Calculated properties

## rutile titanium dioxide [P4<sub>2</sub>/mnm], neutral titanium-site vacancy, supercell size: 48 atoms
RPBE results
calculated widest band gap in the vicinity of the Fermi level: 1.596 eV
calculated HOMO-LUMO gap: 0.000 eV
measured: undoped TiO2 (rutile, P42/mnm): band gap = 3.0 eV (bulk)

## monoclinic W<sub>4</sub>Ge<sub>3</sub>Si<sub>5</sub> [Cm], zirconium on the tungsten site (site 2 of 4), 1 out of 12
PET-OMAD-S (machine-learned potential) results
energy of substitution: -0.6 eV

## monoclinic lanthanum yttrium oxide (LaYO<sub>3</sub>) [C2/m], (001) face, t<sub>film</sub> = 5.7 Å
HSE results
electron affinity (EA): 1.2 eV

## monoclinic HfZrSe<sub>4</sub> [P2<sub>1</sub>/m]
GGA-PBE results
ΔE<sub>f</sub>: -1.3 eV/atom

## monoclinic GaAl<sub>3</sub>B<sub>2</sub>N<sub>6</sub> [Cm], neutral nitrogen-site vacancy (site 6 of 6), supercell size: 36 atoms
DFT-LDA results
cell spin magnetic moment: 0.955 μB
maximum spin magnetic moment on a single atom: 0.306 μB

## TaAl3 [Pm-3m], Fe substituting for Al, 1 in 24
GGA-PBE results
density of electronic states g(E) within roughly 0.4 eV on either side of the Fermi level: 0.579 states/eV per atom
near-E<sub>F</sub> spin polarization: -4.27 %
cell spin magnetic moment: 0.803 μB
maximum spin magnetic moment on a single atom: 1.125 μB

## orthorhombic Ti<sub>2</sub>HfCN<sub>2</sub> [Imm2], neutral titanium-site vacancy (site 2 of 2), supercell size: 30 atoms
GGA-PBEsol results
average nearest-neighbor outward relaxation at the defect site: 0.106 Å
maximum host-atom displacement: 0.137 Å

## orthorhombic PdNiGeSi(010) [Pmn2<sub>1</sub>], t<sub>film</sub> = 17.1 Å
GGA-PBE results
E<sub>vac</sub> − E<sub>F</sub>: 4.7 eV

## α-arsenic triselenide
PBE+D3(BJ) results
cell volume per atom: 24 Å^3/atom
measured: volume = 25.62 Å³/atom (diffraction)

## FeCoPd4 [Cm]
EAM (force field) results
shear modulus (VRH average): 51.53 GPa
Hill Young's modulus E<sub>H</sub>: 141.5 GPa
maximum zone-centre phonon frequency ω<sub>max</sub> of the modelled cell: 230.4 cm-1
ΔH<sub>mix</sub> relative to FeCo<sub>5</sub> (Cm) and FePd<sub>5</sub> (Cm): 11.98 meV/atom
isotropic Poisson ratio (VRH): 0.373
longitudinal acoustic velocity (polycrystalline average): 4.838 km s⁻¹

## CoFe [Cmmm], (010) surface, 4.0 Å film
DFT-LDA results
magnetization M: 2.2 μB per atom

## monoclinic Cu<sub>3</sub>In<sub>2</sub>AlO<sub>6</sub> [C2/m]
SevenNet-0 (machine-learned potential) results
ΔE<sub>f</sub>: -1.4 eV/atom

## GeSb<sub>2</sub>SeTe<sub>3</sub>, two-dimensional crystal
GGA-PBEsol results
remark: doubtful
E<sub>vac</sub> − E<sub>VBM</sub>: 4.4 eV

## trigonal HfZr<sub>2</sub>Se<sub>6</sub> [P-31m], two-dimensional crystal, 1 monolayer
PBE+D3(BJ) results
electron affinity (EA): 5.1 eV

## monoclinic Ge<sub>3</sub>Si<sub>2</sub>C [Cm], bismuth on the germanium site (next to 1 C), 1 out of 18
GGA-PBEsol results
density of electronic states g(E) within roughly 0.4 eV on either side of the Fermi level: 0.142 states/eV per atom

## chalcopyrite LiInTe2 [I-42d], Ni substituting for Li, 1 in 8
GGA-PBEsol results
cell spin magnetic moment: 1 μB
maximum spin magnetic moment on a single atom: 0.646 μB

## delafossite CuGaO2 [R-3m], (11-20) surface, 5.9 Å film
optB88-vdW results
electron affinity (EA): 4.4 eV

## 4H-silicon carbide(10-10) [P6<sub>3</sub>mc], hydrogen-terminated film, 10.7 Å thick
PW91 results
electron affinity (EA): 2.5 eV

## triclinic Sr<sub>3</sub>CaZn<sub>2</sub>W<sub>2</sub>O<sub>12</sub> [P1]
vdW-DF-C09 results
calculated electronic band gap: 3.1 eV

## rhombohedral zinc silicon nitride (ZnSiN<sub>2</sub>) [R3m]
GGA-PBEsol results
remark: doubtful
one-third of the trace of the high-frequency dielectric tensor: 6.144

## fcc palladium(111), t<sub>film</sub> = 13.4 Å
WC results
remark: doubtful: it includes the strain energy of another functional's geometry
surface energy per unit area: 1.7 J m-2
measured: Pd (fcc, Fm-3m): mean surface energy = 2.1 J/m²

## trigonal Mn<sub>2</sub>NiO<sub>3</sub> [P-3m1]
MACE-MPA-0 (machine-learned potential) results
cell volume per atom: 11 Å^3/atom

## orthorhombic Fe<sub>4</sub>Co<sub>6</sub>MnNi<sub>5</sub> [Fmmm]
DFT-LDA results
remark: doubtful
magnetization M: 1.1 μB per atom

## Ga3Al2InN3P3 [P31m], neutral P vacancy (next to 1 Al and 3 Ga), 36-atom cell, from the pure elements
GGA-PBE results
formation energy: 1.2 eV

## zinc-blende ZnS(110), t<sub>film</sub> = 7.6 Å
DFT-LDA results
calculated minimum direct energy gap: 2.404 eV
measured: bulk ZnS (sphalerite, F-43m): band gap = 3.6 eV (at Γ)

## galena (PbS) [Fm-3m], neutral Pb vacancy, 32-atom cell
vdW-DF results
calculated widest band gap in the vicinity of the Fermi level: 0.673 eV
calculated HOMO-LUMO gap: 0.000 eV
measured: undoped PbS (Fm-3m): band gap = 0.4 eV (bulk)

## InSbSeTe2 [R3m], sheet, 1 layer
vdW-DF-C09 results
cleaving energy: 0.4 J m-2

## hexagonal SnGe(11-20) [P6<sub>3</sub>mc], hydrogen-terminated film, 6.5 Å thick
GGA-PBEsol results
slab thickness between the outermost non-H nuclei: 4.234 Å
minimum interatomic distance excluding H atoms: 2.620 Å

## hexagonal Ga<sub>2</sub>ScN<sub>3</sub> [P6<sub>3</sub>mc]
HSE results
calculated widest band gap in the vicinity of the Fermi level: 3.237 eV
calculated HOMO-LUMO gap: 3.237 eV

## monoclinic Hf<sub>2</sub>Sn<sub>2</sub>S<sub>3</sub>Se<sub>5</sub> [Pm], bismuth on the selenium site (site 2 of 5), 1 out of 10
r2SCAN+D3(BJ) results
remark: doubtful
energy of substitution: 1.5 eV

## In<sub>2</sub>SeS, two-dimensional crystal
HSE results
electron affinity (EA): 4.0 eV

## cadmium (Cd), (111) surface slab, approximately 13 Å thick
GGA-PBE results
E<sub>vac</sub> − E<sub>F</sub>: 4.0 eV